Calculated properties

HSE06 predicts that C6H12N2O4Sn [C2/c, #15] has a calculated band gap of 5.12 eV.
r2SCAN+D3(BJ) gives H3Se2 [P1] a calculated band gap of 2.65 eV.
LDA predicts that SrZnIn3 [I4mm] has a calculated band gap of 0.00 eV.
PBEsol predicts that CoAu3In2 [Cm, #8] has a calculated band gap of 0.00 eV.
HSE06 gives In2GaS [Cmcm, #63] a calculated band gap of 0.00 eV.
HSE06+D3(BJ) predicts that C4MnNS5 [C2/c, #15] has a calculated band gap of 1.90 eV.
r2SCAN+D4 predicts that orthorhombic SiS2 (biaxially strained by -4.5% in the (010) plane) has a calculated band gap of 3.16 eV.
PBEsol predicts that PtCo3Pd [Imm2] (on the lattice of FeCo3Pd) has a calculated band gap of 0.00 eV.
r2SCAN+D3(BJ) predicts that Ag4TeSe5 [I4/m] has a calculated band gap of 0.00 eV.
HSE06 gives VWB4 [Pmmm, #47] (+1% [100] uniaxial strain) a calculated band gap of 0.00 eV.
As measured, Mg0.625Hg0.375 (hP16 (Mn5Si3 type), P63/mcm) has a band gap of 0 eV (a metal, no gap). PBEsol gives ordered Mg0.625Hg0.375 [Cmmm, #65] a calculated band gap of 0.00 eV.
When Pr2O3 (P-3m1) is measured, the band gap is 3.9 eV (single crystal, optical absorption edge). PBEsol gives Pr2O3 [P-3m1] a calculated band gap of 0.00 eV.
HISS gives Ca7Bi3O2 [I4/mmm, #139] a calculated band gap of 0.00 eV.
HSE06 gives Pt2Si [I4/mmm, #139] a calculated band gap of 0.00 eV.
PBEsol gives a sheet of AmOBr (+1.5% biaxial strain in its plane) (remark: doubtful) a calculated band gap of 0.00 eV.
HSE06 predicts that Ag3Cd2PO6 [C2/m, #12] has a calculated band gap of 1.63 eV.
LDA gives Cu7Ag2 [P-31m, #162] (sheared by +4.5% between the [0001] and [1-100] axes) a calculated band gap of 0.00 eV.
rev-vdW-DF2 predicts that MoReS4 [P-3m1] (at 0.5 GPa) has a calculated band gap of 0.00 eV.
DD-PBE0 predicts that pyrite-type SiN2 (biaxially strained by +2.4% in the (001) plane) has a calculated band gap of 6.61 eV.
HSE12s predicts that TiMnPd6 [P4/mmm] has a calculated band gap of 0.00 eV.
Experimentally, unstrained MoP2 (orthorhombic Cmc21) has a band gap of 0 eV (metallic, no gap). PBEsol+DMFT gives MoP2 [Cmc21] (-1.5% uniaxial strain along [100]) a calculated band gap of 0.00 eV.
DD-PBE0 predicts that NaCdCl3 [R-3, #148] has a calculated band gap of 6.61 eV.
HSE06 gives La2CrCu3P4 [P-4m2, #115] a calculated band gap of 0.00 eV.
HSE06 gives BaHgGe [P63/mmc, #194] (keeping the BaHgSn lattice) a calculated band gap of 0.00 eV.